Computed values

Formula, Space group, Method, Volume [Å³/atom], expt.
wurtzite AlN, P63mc, MACE-MPA-0 (machine-learned potential), 10.7, volume 10.43 Å³/atom (diffraction)
Cs2AgSbCl6 double perovskite, Fm-3m, PBEsol, 29.5, "volume 30.32 Å³/atom (213 K, diffraction)"